| crystal | space group | system | theory | remark | result | expt. |
|---|---|---|---|---|---|---|
| orthorhombic WRu3 | Pmmn, no. 59 | - | r2SCAN | - | V/N 14.1 Å3/atom | - |
| tetragonal Co2MoSi3 | P-4m2, no. 115 | - | HSE06 | doubtful | calculated smallest valence-to-conduction band gap at the same k-point 0.550 eV | - |
| hexagonal Pt6Ge2Si | P-62m, no. 189 | - | r2SCAN | doubtful: it includes the strain energy of another functional's geometry | formation energy from the elements -0.47 eV atom⁻¹ | - |
| NbInSn | Cmcm | - | r²SCAN+SOC | - | V/N 20.8 Å3/atom | - |
| ZnGa2Se4 | P-42m | - | r2SCAN | without LO-TO splitting | highest optical phonon frequency at Γ 271 cm⁻¹ | ZnGa2Se4 (alloy, I-42m): highest zone-centre phonon = 265.3 cm⁻¹ (Raman) |
| 1T-PtS2 | P-3m1, no. 164 | at 6 GPa | r²SCAN+D3(BJ) | - | volumetric strain -11.91 % | - |
| hexagonal Ag2AlGaO4 | P-6m2, no. 187 | SL with (m, n) = (2, 2) | PBEsol | - | relative permittivity εr (electronic contribution, averaged over directions) 6.090; κl,avg (300 K) 25.75 W/(m·K); lattice contribution to the thermal conductivity normal to the c axis at 300 K 27.32 W/(m·K); lattice thermal conductivity parallel to c (300 K) 22.61 W/(m·K); average κL at 300 K (isotopically pure) 26.11 W/(m·K); long-wavelength refractive index n∞ averaged over polarisation directions 2.468 | - |
| orthorhombic HfIr2 | Cmmm, no. 65 | - | LDA | - | formation energy from the elements -0.90 eV atom⁻¹ | - |
| tetragonal Sr2MgLi | P4mm, no. 99 | - | r2SCAN | - | c-axis resistivity–mean free path product 28.34 10⁻¹⁶ Ω m² | - |
| cubic TaIn | P213, no. 198 | - | WC | - | near-Fermi-level density of states (DOS, window half-width ≈ 0.2 eV) 0.882 states/eV per atom | - |
| tetragonal Ba2SeTe | P4/mmm, no. 123 | - | r²SCAN50 | - | calculated energy band gap 4.71 eV | - |
| rhombohedral BaTa2As2O11 | R-3m, no. 166 | (11-20) in-plane biaxial strain of +2.4% | evGW@r²SCAN | - | calculated smallest valence-to-conduction band gap at the same k-point 5.618 eV | - |
| tetragonal Ti2ZnSn | I-4m2, no. 119 | - | r2SCAN | - | V/N 17.4 Å3/atom | - |
| rhombohedral Ba2CoAl | R3m, no. 160 | - | BEEF-vdW | - | formation energy from the elements 0.00 eV atom⁻¹ | - |
| monoclinic CsAgF5 | C2/m, no. 12 | using the FrAgF5 cell parameters | PET-MAD-S 1.6 (machine-learned potential) | - | lowest ω_opt(Γ) (< 0 if imaginary) 26.43 cm⁻¹ | - |
| tetragonal SrZnSi3 | I4mm, no. 107 | - | PET-OMAD-S (machine-learned potential) | - | V/N 18.8 Å3/atom | - |
| rhombohedral Zr2InC | R3m, no. 160 | - | PET-OMAD-S (machine-learned potential) | - | V/N 17.9 Å3/atom | - |
| orthorhombic GaAl3N3As | Amm2, no. 38 | - | PET-OMat-S (machine-learned potential) | - | V/N 13.4 Å3/atom | - |
| InGaAlAs3 | Imm2 | - | MS2 | doubtful: it includes the strain energy of another functional's geometry | formation energy from the elements -0.38 eV atom⁻¹ | - |
| cubic Li2RuIn | F-43m, no. 216 | - | HSE06 | - | calculated energy band gap 0.00 eV | - |
| tetragonal Nb2N | P42/mnm, no. 136 | - | HSE06 | - | V/N 13.4 Å3/atom | - |
| SnGe3Si6 | R3m | -1.2% biaxial strain in the (0001) plane | MACE-MPA-0 (machine-learned potential) | - | total energy per atom referenced to zero strain 3.118 meV/atom; mean in-plane stress σ∥ (positive = tensile) -1.868 GPa | - |
| K3H2F | Immm | at 1.5 GPa | r²SCAN+SOC | - | calculated energy band gap 4.32 eV | - |
| rhombohedral VB2 | R-3m, no. 166 | - | r2SCAN | - | crystal density 4.551 g/cm^3; mean NN distance 1.911 angstrom; unit-cell parameter a 2.869 angstrom; unit-cell edge length c 11.14 angstrom; mean bond length between the V site and its 8 nearest neighbours 2.238 angstrom | VB2 (hexagonal, P6/mmm): density = 5.1 g/cm³ (theoretical density) |